Relaxed structures from a DFT study of Ru on Mg's site in MgAl2O4 (Fd-3m)

They can include metastable forms and reference structures, such as a clean host or a free molecule. Learned potentials proposed many of the starting structures, and made any amorphous part.

A periodic cell (Al24Mg11O48Ru, charge +4, net moment 2 μB), relaxed in DD-RSH-CAM:
84
Lattice="-8.0847 -4.0424 4.0424 -4.0424 4.0424 8.0847 -4.0424 8.0847 -4.0424" pbc="T T T"
Al -4.025 5.885 -2.029
O -5.88 6.215 -1.946
O -4.103 6.232 -0.181
O -5.886 7.999 -0.172
Al -2.16 1.994 0.014
O -10.112 4.041 0.02
Al -7.935 4.063 0.002
Al -6.013 6.087 -0.034
O -3.965 1.886 0.129
O -6.119 4.187 0.092
O -7.945 5.962 0.098
Mg -7.082 1.009 1.031
Ru -11.116 5.051 1.007
Mg -7.077 9.099 0.995
O -3.97 0.112 1.906
O -10.218 1.857 1.904
O -2.128 1.881 1.893
O -7.962 4.193 1.874
O -6.113 5.968 1.864
Al -2.163 0.001 2.008
Al -4.073 2.026 2.029
O -12.103 4.042 2.011
Al -6.017 4.044 2.015
O -10.119 6.059 2.003
Al -7.929 6.065 1.994
O -5.963 2.155 2.129
O -4.139 3.922 2.108
O -8.247 7.918 2.1
O -8.171 -0.183 2.187
Mg -5.074 -0.998 3.02
Mg -9.093 3.061 3.029
Mg -5.02 7.041 3.028
O -4.158 2.139 3.92
O -5.934 3.962 3.905
O -8.259 6.136 3.864
O -10.023 7.918 3.876
O -8.073 -2.036 4.05
O -9.935 -0.183 3.952
Al -8.076 0.157 4.046
Al -6.056 2.074 4.023
Al -4.04 4.029 3.998
Al -8.103 8.021 4.02
O -6.195 0.13 4.164
O -7.97 1.97 4.152
Al -12.121 4.063 4.188
O -10.248 4.193 4.161
O -12.024 5.962 4.178
Al -10.129 6.065 4.194
O -6.179 8.102 4.164
O -7.959 9.941 4.163
Mg -11.092 1.009 5.04
Mg -7.072 5.043 5.05
Mg -11.127 9.099 5.046
O -7.958 0.13 5.927
O -6.185 1.968 5.937
O -3.905 4.156 5.949
O -7.958 8.101 5.943
Al -6.076 0.16 6.046
O -12.03 4.187 6.003
O -10.259 5.968 6.01
Al -8.1 2.074 6.067
Al -10.108 4.044 6.105
Al -12.156 6.087 6.109
Al -6.037 8.011 6.086
O -9.993 2.155 6.16
O -8.218 3.962 6.188
O -5.887 6.12 6.236
O -14.068 6.215 6.242
O -12.295 7.999 6.236
Mg -9.102 -0.998 7.049
Mg -5.052 3.035 7.07
Mg -9.094 7.041 7.103
Al -10.093 2.026 8.05
O -8.202 2.139 7.964
O -10.015 3.922 7.983
O -12.304 6.232 8.019
Al -8.124 4.029 8.083
Al -14.152 5.886 8.098
O -10.216 0.112 8.152
O -11.993 1.886 8.157
O -6.173 4.156 8.218
Al -10.115 0.001 9.96
O -10.23 1.881 9.995
Al -12.108 1.994 9.963

A periodic cell (Al24Mg11O48Ru, charge +2), relaxed in DD-RSH-CAM with forces of up to 0.11 eV/Å left:
84
Lattice="-8.0847 -4.0424 4.0424 -4.0424 4.0424 8.0847 -4.0424 8.0847 -4.0424" pbc="T T T"
Al -4.031 5.985 -2.029
O -5.914 6.199 -1.927
O -10.035 3.967 -0.065
O -4.131 6.205 -0.15
O -5.916 7.983 -0.146
Al -2.086 2.008 0.004
Al -8.015 4.052 0.003
Al -6.041 6.072 -0.015
O -3.939 1.899 0.117
O -6.154 4.169 0.104
O -7.964 5.954 0.105
Mg -7.08 1.009 1.018
Ru -11.118 5.054 1.004
Mg -7.072 9.094 1.004
O -3.939 0.116 1.902
O -10.218 1.892 1.904
O -2.123 1.897 1.898
O -7.971 4.17 1.892
O -6.152 5.956 1.886
Al -2.084 0.004 2.009
Al -4.053 2.025 2.022
Al -6.042 4.041 2.018
Al -8.014 6.059 2.006
O -5.955 2.141 2.132
O -4.146 3.925 2.121
O -12.187 3.968 2.088
O -10.036 6.132 2.084
O -8.223 7.942 2.118
O -8.187 -0.148 2.16
Mg -5.052 -0.998 3.016
Mg -9.086 3.036 3.037
Mg -5.038 7.059 3.028
O -9.963 -0.148 3.935
O -4.155 2.135 3.924
O -5.943 3.94 3.918
O -8.228 6.158 3.895
O -10.005 7.942 3.9
O -8.152 -1.953 3.97
Al -8.077 0.069 4.045
Al -6.059 2.039 4.032
Al -4.043 4.037 4.022
Al -8.091 8.057 4.031
Al -12.12 4.052 4.107
Al -10.116 6.06 4.11
O -6.184 0.11 4.157
O -7.968 1.926 4.155
O -10.23 4.17 4.152
O -12.017 5.954 4.158
O -6.179 8.159 4.158
O -7.966 9.977 4.157
Mg -11.104 1.009 5.042
Mg -7.073 5.051 5.05
Mg -11.118 9.094 5.051
O -7.965 0.109 5.939
O -6.182 1.924 5.941
O -7.965 8.159 5.944
O -12.019 4.169 5.969
O -3.919 4.157 5.955
O -10.236 5.956 5.972
Al -6.071 0.068 6.051
Al -8.09 2.04 6.064
Al -10.104 4.041 6.081
Al -12.138 6.072 6.082
Al -6.053 8.054 6.07
O -9.99 2.141 6.168
O -8.204 3.94 6.18
O -14.049 6.199 6.208
O -5.918 6.153 6.204
O -12.268 7.983 6.206
Mg -9.106 -0.998 7.071
Mg -5.06 3.024 7.062
Mg -9.094 7.06 7.085
O -8.198 2.135 7.967
O -10.001 3.925 7.976
O -12.272 6.205 7.991
Al -10.1 2.025 8.069
Al -8.1 4.037 8.08
Al -14.152 5.986 8.091
O -10.221 0.116 8.183
O -12.005 1.899 8.183
O -6.166 4.157 8.203
Al -10.113 0.004 10.038
O -10.225 1.897 9.999
Al -12.118 2.008 10.037

A periodic cell (Al24Mg11O48Ru, net moment 4 μB), relaxed in DD-RSH-CAM:
84
Lattice="-8.0847 -4.0424 4.0424 -4.0424 4.0424 8.0847 -4.0424 8.0847 -4.0424" pbc="T T T"
Al -4.058 6.031 -2.009
O -5.975 6.153 -1.894
O -9.92 3.847 -0.19
O -4.173 6.151 -0.093
O -5.97 7.953 -0.099
Al -2.045 2.036 -0.012
Al -8.058 4.022 -0.013
Al -6.072 6.053 0.005
O -3.934 1.907 0.113
O -6.175 4.144 0.118
O -7.977 5.938 0.119
Mg -7.059 1.01 1.002
Ru -11.114 5.047 1.008
Mg -7.075 9.096 1.002
O -3.938 0.111 1.907
O -10.225 1.913 1.897
O -2.136 1.903 1.904
O -7.972 4.153 1.905
O -6.176 5.942 1.913
Al -2.05 -0.018 2.032
Al -4.043 2.021 2.022
Al -6.065 4.037 2.023
Al -8.061 6.074 2.031
O -8.206 -0.089 2.11
O -5.947 2.133 2.135
O -4.157 3.925 2.138
O -8.177 7.994 2.144
O -12.313 3.847 2.202
O -9.924 6.257 2.198
Mg -5.058 -1.019 3.038
Mg -9.101 3.031 3.022
Mg -5.053 7.074 3.028
O -8.264 -1.827 3.859
O -10.013 -0.088 3.916
O -4.156 2.136 3.926
O -5.947 3.926 3.928
O -8.181 6.189 3.942
O -9.979 7.994 3.945
Al -8.098 0.035 4.025
Al -6.06 2.024 4.039
Al -4.041 4.04 4.039
Al -8.081 8.093 4.042
Al -12.136 4.022 4.064
O -12.003 5.938 4.145
Al -10.092 6.074 4.062
O -6.178 0.119 4.157
O -7.968 1.918 4.154
O -10.217 4.153 4.151
O -6.175 8.196 4.151
O -7.964 9.998 4.158
Mg -7.073 5.049 5.049
Mg -11.121 9.096 5.048
Mg -11.121 1.01 5.063
O -7.966 0.119 5.944
O -6.174 1.919 5.948
O -12.004 4.144 5.948
O -3.923 4.159 5.945
O -10.21 5.942 5.947
O -7.971 8.196 5.947
Al -6.046 0.035 6.076
Al -8.083 2.024 6.063
Al -10.099 4.037 6.058
Al -12.118 6.053 6.051
O -14.016 6.153 6.148
O -9.987 2.133 6.176
O -8.195 3.926 6.175
O -5.965 6.19 6.157
O -12.221 7.953 6.153
Mg -9.085 -1.019 7.065
Mg -5.044 3.039 7.078
Mg -9.095 7.074 7.07
O -12.215 6.151 7.95
O -8.197 2.136 7.966
O -9.985 3.925 7.966
Al -10.1 2.021 8.08
Al -8.084 4.04 8.081
Al -14.131 6.031 8.064
O -10.215 0.111 8.185
O -12.009 1.907 8.189
O -6.178 4.159 8.199
O -10.218 1.903 9.987
Al -10.091 -0.018 10.073
Al -12.135 2.036 10.078
Al -14.15 4.051 10.099

A periodic cell (Al24Mg11O48Ru, charge -1, net moment 3 μB), relaxed in DD-RSH-CAM:
84
Lattice="-8.0847 -4.0424 4.0424 -4.0424 4.0424 8.0847 -4.0424 8.0847 -4.0424" pbc="T T T"
Al -4.058 6.055 -2.01
Al -6.084 8.064 -2.002
O -5.99 6.143 -1.886
O -9.882 3.825 -0.229
O -4.181 6.14 -0.073
O -5.989 7.948 -0.078
Al -2.035 2.036 -0.016
Al -8.069 4.022 -0.016
Al -6.075 6.053 0.009
O -3.94 1.905 0.112
O -6.174 4.14 0.121
O -7.968 5.935 0.124
Mg -7.054 1.01 0.999
Ru -11.117 5.048 1.006
Mg -7.08 9.101 1.004
O -3.948 0.103 1.914
O -10.225 1.909 1.897
O -2.153 1.903 1.907
O -7.959 4.147 1.91
O -6.177 5.938 1.922
Al -4.045 2.014 2.023
Al -6.068 4.036 2.023
Al -8.074 6.073 2.036
Al -10.087 8.102 2.036
O -8.211 -0.076 2.094
O -5.945 2.132 2.136
O -4.16 3.923 2.139
O -12.351 3.825 2.24
O -9.887 6.282 2.235
O -8.165 8.007 2.15
Mg -9.119 3.047 3.003
Mg -5.059 7.081 3.03
Mg -5.076 -1.043 3.061
O -8.303 -1.8 3.819
O -10.029 -0.076 3.912
O -4.159 2.136 3.924
O -5.947 3.922 3.928
Al -8.099 0.019 4.024
Al -6.064 2.023 4.044
Al -4.036 4.037 4.038
Al -10.086 6.073 4.049
O -8.162 6.196 3.96
O -9.972 8.007 3.958
Al -8.078 8.1 4.044
O -7.974 1.922 4.149
Al -12.139 4.022 4.053
O -6.173 8.209 4.149
O -6.177 0.131 4.155
O -10.213 4.147 4.164
O -11.999 5.935 4.155
O -7.965 9.996 4.158
Mg -7.074 5.042 5.048
Mg -11.119 9.101 5.043
Mg -11.123 1.01 5.069
O -7.967 0.131 5.946
O -12.001 4.14 5.948
O -3.923 4.156 5.928
O -10.201 5.938 5.945
O -7.973 8.209 5.949
O -6.169 1.925 5.954
Al -12.113 6.053 6.048
Al -14.124 8.065 6.038
Al -8.079 2.022 6.059
Al -10.099 4.036 6.055
O -14.008 6.143 6.132
O -5.984 6.196 6.138
O -12.2 7.948 6.133
O -9.987 2.132 6.178
O -8.195 3.922 6.176
Mg -9.062 -1.043 7.046
Mg -5.025 3.059 7.097
Mg -9.093 7.081 7.064
O -12.196 6.14 7.941
O -8.198 2.136 7.964
O -9.983 3.923 7.963
Al -10.1 2.014 8.078
Al -8.085 4.037 8.086
Al -14.132 6.055 8.065
O -10.208 0.103 8.174
O -12.01 1.905 8.183
O -6.195 4.156 8.2
O -10.216 1.903 9.97
Al -12.139 2.035 10.088
Al -14.154 4.058 10.095

A periodic cell (Al24Mg11O48Ru, charge -2, net moment 2 μB), relaxed in DD-RSH-CAM:
84
Lattice="-8.0847 -4.0424 4.0424 -4.0424 4.0424 8.0847 -4.0424 8.0847 -4.0424" pbc="T T T"
Al -4.03 6.086 -2
Al -6.116 8.034 -1.995
O -5.982 6.133 -1.861
O -9.946 3.863 -0.2
O -4.149 6.155 -0.083
O -5.978 7.955 -0.083
Al -2.078 1.896 -0.019
Al -8.121 4.052 -0.008
Al -6.072 6.059 0.008
O -3.985 1.876 0.108
O -6.195 4.156 0.119
O -7.971 5.958 0.13
Ru -11.236 5.749 0.886
Mg -7.095 0.971 1.047
Mg -7.087 9.136 0.984
O -2.214 1.837 1.9
O -7.975 4.179 1.916
O -6.175 5.956 1.911
O -4.063 0.08 1.964
O -10.169 1.874 1.953
Al -4.088 1.972 2.011
Al -6.077 4.04 2.003
Al -8.062 6.104 2.032
Al -10.07 -0.034 2.052
O -5.985 2.148 2.125
O -4.17 3.916 2.074
Al -10.019 8.25 2.104
O -8.144 -0.226 2.211
O -12.323 3.863 2.177
O -9.889 6.33 2.233
O -8.125 8.039 2.193
Mg -9.092 3.056 3.03
Mg -5.051 7.089 3.016
Mg -5.213 -1.084 3.118
O -8.544 -2.749 3.578
O -4.142 2.149 3.864
O -5.942 3.953 3.889
Al -3.978 4.005 3.944
O -9.912 -0.226 3.978
Al -12.13 4.052 4.001
O -8.171 6.211 3.951
O -9.93 8.039 3.998
Al -6.03 2.098 4.079
O -10.206 4.179 4.147
Al -10.09 6.104 4.06
Al -8.038 8.12 4.085
Al -7.954 -0.027 4.169
O -6.036 0.286 4.25
O -7.943 1.935 4.18
O -11.993 5.958 4.151
O -6.131 8.219 4.181
O -7.929 10.014 4.193
Mg -11.075 0.971 5.028
Mg -7.099 5.029 5.024
Mg -11.138 9.136 5.035
O -3.842 4.007 5.742
O -12.004 4.155 5.927
O -10.212 5.956 5.948
O -6.109 2.068 6.013
Al -10.12 4.04 6.045
Al -14.118 8.034 6.006
O -7.942 8.219 5.991
O -7.873 0.286 6.086
O -9.998 2.148 6.138
Al -8.044 2.098 6.093
O -13.984 6.133 6.14
Al -12.114 6.059 6.051
O -6.043 6.204 6.079
O -12.206 7.955 6.144
O -8.234 3.953 6.18
Mg -9.004 -1.084 6.909
Mg -9.107 7.089 7.071
Mg -4.918 3.292 7.205
Al -10.112 1.972 8.034
O -8.259 2.149 7.98
O -10.049 3.916 7.953
O -12.205 6.155 7.973
O -10.158 0.08 8.059
O -12.015 1.876 8.138
Al -8.178 4.005 8.144
Al -14.123 6.086 8.092
O -6.38 4.007 8.281
O -10.222 1.837 9.909
Al -12.141 1.896 10.045

A periodic cell (Al24Mg11O48Ru, charge -3, net moment 1 μB), relaxed in DD-RSH-CAM with forces of up to 0.12 eV/Å left:
84
Lattice="-8.0847 -4.0424 4.0424 -4.0424 4.0424 8.0847 -4.0424 8.0847 -4.0424" pbc="T T T"
Al -4.035 6.084 -1.999
Al -6.133 8.026 -1.983
O -5.989 6.121 -1.855
O -9.922 3.846 -0.208
O -4.157 6.145 -0.073
O -5.988 7.946 -0.072
Al -2.061 1.909 0.005
Al -8.116 4.046 -0.011
Al -6.08 6.055 0.011
O -3.992 1.873 0.118
O -6.194 4.151 0.118
O -7.971 5.948 0.132
Mg -7.103 9.14 0.977
Mg -7.088 0.975 1.054
O -2.248 1.82 1.917
O -10.173 1.877 1.949
O -7.973 4.171 1.917
O -6.18 5.955 1.914
O -4.101 0.071 1.988
Al -4.103 1.963 2.023
Al -6.074 4.045 2.006
Al -8.081 6.096 2.03
Al -10.064 -0.032 2.058
O -5.989 2.165 2.127
O -4.173 3.925 2.068
Al -10.027 8.229 2.095
O -8.159 -0.215 2.171
O -12.331 3.846 2.201
O -9.9 6.318 2.223
O -8.12 8.033 2.197
Mg -9.089 3.049 3.033
Mg -5.051 7.085 3.023
Mg -5.317 -1.118 3.192
O -8.579 -2.825 3.544
O -4.138 2.17 3.862
O -5.935 3.976 3.888
Al -3.952 4.01 3.935
O -9.952 -0.215 3.964
Al -12.133 4.046 4.006
Al -10.093 6.096 4.042
O -8.172 6.206 3.95
O -9.925 8.033 4.002
Al -6.029 2.131 4.101
O -10.206 4.171 4.15
Al -8.041 8.12 4.081
Al -7.905 -0.099 4.217
O -7.932 1.964 4.191
O -11.99 5.948 4.151
O -6.138 8.222 4.173
O -7.931 10.015 4.191
O -5.99 0.358 4.281
Ru -7.255 -2.314 4.867
Mg -11.069 0.975 5.034
Mg -7.093 5.037 5.029
Mg -11.145 9.14 5.019
O -3.809 3.993 5.726
O -12.005 4.151 5.928
O -10.209 5.955 5.942
O -6.095 2.121 6.028
Al -10.117 4.045 6.048
Al -12.111 6.055 6.043
Al -14.105 8.026 5.99
O -7.95 8.222 5.985
O -7.842 0.358 6.133
Al -8.021 2.131 6.094
O -9.996 2.165 6.134
O -13.977 6.121 6.134
O -6.049 6.217 6.073
O -12.195 7.946 6.134
O -8.234 3.976 6.187
Mg -8.931 -1.118 6.806
Mg -9.1 7.085 7.071
Mg -4.918 3.306 7.204
O -10.054 3.925 7.95
O -10.134 0.071 8.021
Al -10.1 1.963 8.02
O -8.261 2.17 7.985
O -12.195 6.145 7.966
O -12.004 1.873 8.131
Al -14.122 6.084 8.088
Al -8.188 4.01 8.171
O -6.397 3.993 8.313
O -10.205 1.82 9.875
Al -12.118 1.909 10.061

A periodic cell (Al24Mg11O48Ru, charge -4), relaxed in DD-RSH-CAM with forces of up to 0.10 eV/Å left:
84
Lattice="-8.0847 -4.0424 4.0424 -4.0424 4.0424 8.0847 -4.0424 8.0847 -4.0424" pbc="T T T"
Al -4.046 6.075 -1.992
Al -6.144 8.027 -1.984
O -6.003 6.125 -1.866
O -4.188 6.165 -0.07
O -6.003 7.956 -0.055
Al -6.085 6.072 0.031
O -3.989 1.868 0.123
Al -2.039 1.987 0.104
O -9.784 3.707 0.113
Al -8.032 4.002 0.064
O -6.183 4.14 0.132
O -7.944 5.935 0.161
Mg -7.047 0.895 1.049
Mg -7.09 9.192 1.006
O -4.091 -0.001 1.918
O -6.173 5.962 1.927
O -10.197 1.843 1.976
O -2.343 1.771 2.013
Al -4.145 1.904 2.018
O -4.248 3.893 2.021
Al -6.078 4.037 2.035
O -7.929 4.167 1.967
Al -8.101 6.097 2.04
Al -10.08 -0.044 2.116
O -6.009 2.116 2.128
Al -10.039 8.189 2.07
O -8.154 -0.171 2.249
O -12.341 3.862 2.204
O -9.92 6.306 2.21
O -8.13 8.036 2.191
Mg -9.119 3.062 3.019
Mg -5.036 7.094 3.018
Mg -5.346 -1.257 3.15
O -4.185 2.1 3.843
Al -3.919 4.007 3.844
O -10.114 -0.037 3.922
O -5.932 3.954 3.885
Al -12.157 4.073 4.006
Al -10.123 6.114 4.008
O -8.153 6.208 3.971
O -9.963 8.033 3.999
Al -8.028 0.03 4.146
Al -6.022 2.076 4.075
O -10.229 4.21 4.122
O -12.039 5.988 4.134
Al -8.072 8.099 4.095
O -6.125 0.223 4.223
O -7.934 1.975 4.157
O -6.127 8.15 4.232
O -7.925 9.953 4.214
Ru -7.189 -2.912 4.275
O -8.545 -1.544 4.759
Mg -11.215 9.124 5.044
Mg -11.127 1.02 5.107
Mg -6.984 5.084 5.059
O -3.773 3.945 5.592
O -12.02 4.178 5.907
O -10.229 5.985 5.916
Al -7.967 2.143 6.043
O -6.053 2.076 5.967
O -9.956 2.252 6.036
Al -10.09 4.094 6.013
O -7.971 8.176 5.981
O -7.828 0.341 6.056
O -8.178 4.015 6.135
Al -12.147 6.081 6.061
O -12.245 7.956 6.241
O -5.9 6.142 6.279
O -14.011 6.152 6.252
Al -14.218 8.167 6.386
Mg -8.978 -1.113 6.712
Mg -9.103 7.068 7.088
Mg -4.79 3.329 7.195
O -10.213 0.131 7.59
Al -10.063 1.925 7.871
O -8.157 2.186 7.869
O -10.002 3.941 7.882
O -12.141 6.064 7.98
O -11.993 1.905 8.109
Al -8.129 4.016 8.105
Al -14.088 5.985 8.166
O -6.275 4.117 8.259
O -10.004 1.79 9.627
Al -11.939 1.849 10.145

A periodic cell (Al24Mg11O48Ru, charge +1, net moment 1 μB), relaxed in DD-RSH-CAM with forces of up to 0.15 eV/Å left:
84
Lattice="-8.0847 -4.0424 4.0424 -4.0424 4.0424 8.0847 -4.0424 8.0847 -4.0424" pbc="T T T"
Al -4.03 6.04 -2.032
O -5.93 6.193 -1.917
O -10.003 3.957 -0.08
O -4.136 6.204 -0.136
O -5.923 7.987 -0.135
Al -2.072 2.011 -0.029
Al -8.043 4.054 0.009
Al -6.043 6.075 -0.009
O -3.939 1.898 0.106
O -6.158 4.168 0.106
O -7.955 5.956 0.119
Mg -7.072 1.008 1.007
Ru -11.111 5.119 1.006
Mg -7.06 9.099 1.009
O -3.927 0.108 1.898
O -10.213 1.908 1.903
O -2.13 1.899 1.887
O -7.942 4.16 1.908
O -6.15 5.955 1.899
Al -2.046 0.004 2.002
Al -4.046 2.014 2.014
Al -6.043 4.035 2.017
Al -8.02 6.066 2.041
Al -10.084 8.109 2.03
O -8.195 -0.127 2.133
O -5.946 2.125 2.134
O -4.148 3.917 2.124
O -12.222 3.953 2.09
O -8.182 7.971 2.138
O -9.901 6.143 2.195
Mg -5.039 -1.012 3.015
Mg -9.085 3.039 3.031
Mg -5.042 7.075 3.034
O -8.272 -1.962 3.863
O -9.991 -0.123 3.921
O -4.152 2.121 3.92
O -5.94 3.918 3.921
O -8.168 6.184 3.95
O -9.983 7.966 3.928
Al -8.095 0.023 4.027
Al -6.056 2.015 4.034
Al -4.041 4.028 4.027
Al -8.072 8.079 4.043
Al -12.114 4.056 4.074
Al -10.075 6.065 4.091
O -6.184 0.074 4.164
O -7.965 1.897 4.153
O -10.214 4.162 4.165
O -11.998 5.954 4.153
O -6.166 8.203 4.156
O -7.959 9.991 4.156
Mg -11.117 1.01 5.042
Mg -7.068 5.03 5.05
Mg -11.11 9.096 5.053
O -7.956 0.073 5.932
O -6.175 1.897 5.944
O -3.927 4.149 5.934
O -7.964 8.202 5.949
O -12.013 4.169 5.957
O -10.22 5.954 5.963
Al -8.085 2.015 6.061
Al -10.102 4.034 6.072
Al -12.124 6.077 6.076
Al -6.06 8.076 6.06
O -9.989 2.125 6.169
O -8.202 3.918 6.175
O -14.033 6.197 6.192
O -5.967 6.178 6.152
O -12.25 7.986 6.194
Mg -9.107 -1.011 7.075
Mg -5.049 3.03 7.07
Mg -9.086 7.075 7.072
O -8.201 2.119 7.964
O -9.996 3.916 7.969
O -12.247 6.199 7.982
Al -10.105 2.015 8.072
Al -8.094 4.028 8.076
Al -14.143 6.04 8.092
O -10.219 0.109 8.193
O -12.01 1.898 8.184
O -6.194 4.147 8.186
O -10.231 1.897 9.996
Al -10.111 0.005 10.074
Al -12.148 2.01 10.053

A periodic cell (Al24Mg11O48Ru, charge +1, net moment 5 μB), relaxed in DD-RSH-CAM:
84
Lattice="-8.0847 -4.0424 4.0424 -4.0424 4.0424 8.0847 -4.0424 8.0847 -4.0424" pbc="T T T"
Al -4.046 6.016 -2.015
O -5.949 6.173 -1.907
O -9.956 3.896 -0.148
O -4.151 6.175 -0.115
O -5.947 7.967 -0.115
Al -2.062 2.028 -0.012
Al -8.031 4.032 -0.012
Al -6.054 6.062 -0.003
O -3.932 1.904 0.112
O -6.162 4.156 0.112
O -7.969 5.943 0.116
Mg -7.062 1.009 1.006
Ru -11.111 5.051 1.007
Mg -7.071 9.096 1.004
O -3.934 0.113 1.903
O -10.22 1.91 1.897
O -2.124 1.899 1.898
O -7.968 4.16 1.9
O -6.163 5.948 1.902
Al -2.064 -0.01 2.026
Al -4.043 2.022 2.02
Al -6.051 4.037 2.021
Al -8.032 6.07 2.027
O -8.194 -0.111 2.13
O -5.946 2.135 2.135
O -4.149 3.923 2.131
O -8.191 7.973 2.134
O -12.267 3.896 2.16
O -9.954 6.204 2.163
Mg -5.048 -1.009 3.026
Mg -9.086 3.03 3.031
Mg -5.044 7.07 3.029
O -8.226 -1.882 3.893
O -9.989 -0.111 3.923
O -4.152 2.134 3.924
O -5.942 3.929 3.924
O -8.19 6.178 3.928
O -9.984 7.973 3.927
Al -8.087 0.048 4.031
Al -6.055 2.027 4.035
Al -4.039 4.037 4.032
Al -8.079 8.08 4.038
Al -12.13 4.032 4.087
O -10.218 4.16 4.15
O -12.002 5.943 4.148
Al -10.091 6.07 4.085
O -6.177 0.107 4.158
O -7.964 1.916 4.154
O -6.172 8.188 4.154
O -7.96 9.994 4.158
Mg -7.068 5.046 5.049
Mg -11.114 9.096 5.047
Mg -11.112 1.009 5.055
O -7.96 0.107 5.94
O -6.172 1.915 5.945
O -3.918 4.159 5.949
O -7.964 8.188 5.945
O -12.006 4.156 5.956
O -10.216 5.948 5.955
Al -6.05 0.048 6.067
Al -8.082 2.027 6.063
Al -10.096 4.037 6.066
Al -12.121 6.062 6.064
O -9.983 2.135 6.171
O -8.194 3.929 6.176
O -14.025 6.173 6.169
O -5.947 6.178 6.171
O -12.232 7.967 6.171
Mg -9.092 -1.008 7.07
Mg -5.05 3.031 7.067
Mg -9.089 7.07 7.074
O -8.194 2.133 7.965
O -9.987 3.923 7.969
O -12.232 6.174 7.967
Al -10.097 2.022 8.074
Al -8.085 4.038 8.079
Al -14.132 6.016 8.072
O -10.215 0.113 8.184
O -12.005 1.904 8.186
O -6.17 4.159 8.199
O -10.219 1.899 9.994
Al -10.092 -0.01 10.053
Al -12.13 2.027 10.055
Al -14.141 4.037 10.103

A periodic cell (Al24Mg11O48Ru, charge +3, net moment 3 μB), relaxed in DD-RSH-CAM with forces of up to 0.33 eV/Å left:
84
Lattice="-8.0847 -4.0424 4.0424 -4.0424 4.0424 8.0847 -4.0424 8.0847 -4.0424" pbc="T T T"
Al -4.021 5.928 -2.034
O -5.905 6.194 -1.934
O -4.117 6.208 -0.158
O -5.886 7.989 -0.173
Al -2.123 2.012 0.019
O -10.136 3.891 0.033
Al -7.969 4.045 0.007
Al -6.023 6.071 -0.031
O -3.947 1.896 0.129
O -6.138 4.173 0.101
O -7.961 5.951 0.099
Mg -7.077 1.013 1.031
Ru -11.111 5.052 1.014
Mg -7.069 9.096 0.991
O -3.951 0.117 1.908
O -10.207 1.844 1.913
O -2.111 1.881 1.898
O -7.977 4.192 1.881
O -6.132 5.965 1.87
Al -2.126 -0.011 2.004
Al -4.059 2.03 2.031
O -12.092 3.882 1.988
Al -6.025 4.048 2.018
Al -7.966 6.076 1.992
O -10.129 6.215 1.983
O -5.953 2.161 2.129
O -4.136 3.93 2.115
O -8.224 7.935 2.106
O -8.17 -0.164 2.173
Mg -5.07 -0.991 3.028
Mg -9.095 3.046 3.025
Mg -5.023 7.048 3.026
O -9.945 -0.166 3.95
O -4.148 2.149 3.922
O -5.933 3.963 3.911
O -8.254 6.145 3.866
O -10.015 7.934 3.895
Al -6.054 2.067 4.03
Al -4.036 4.039 4.009
Al -8.096 8.04 4.024
O -8.039 -1.888 4.073
Al -8.065 0.121 4.053
Al -12.113 4.044 4.15
O -10.239 4.192 4.143
O -6.176 0.163 4.152
O -7.968 1.962 4.151
O -12.02 5.951 4.158
Al -10.128 6.076 4.155
O -6.173 8.117 4.162
O -7.966 9.927 4.154
Mg -11.088 1.012 5.043
Mg -7.068 5.055 5.051
Mg -11.13 9.095 5.05
O -7.966 0.162 5.942
O -6.176 1.961 5.943
O -7.958 8.117 5.947
Al -6.074 0.123 6.044
O -12.02 4.174 5.981
O -3.905 4.166 5.961
O -10.251 5.965 5.988
Al -8.089 2.067 6.065
Al -10.102 4.048 6.094
Al -12.152 6.072 6.097
Al -6.037 8.034 6.083
O -9.99 2.161 6.166
O -8.209 3.963 6.187
O -5.883 6.133 6.237
O -14.055 6.197 6.217
O -12.294 7.99 6.234
Mg -9.092 -0.99 7.049
Mg -5.042 3.028 7.077
Mg -9.093 7.048 7.097
O -8.197 2.148 7.971
O -10.005 3.931 7.983
O -12.281 6.211 8.003
Al -10.088 2.031 8.061
Al -8.11 4.038 8.084
Al -14.156 5.928 8.1
O -10.212 0.117 8.167
O -11.99 1.896 8.173
O -6.158 4.165 8.214
Al -10.116 -0.009 9.992
O -10.221 1.882 10.006
Al -12.1 2.012 9.997
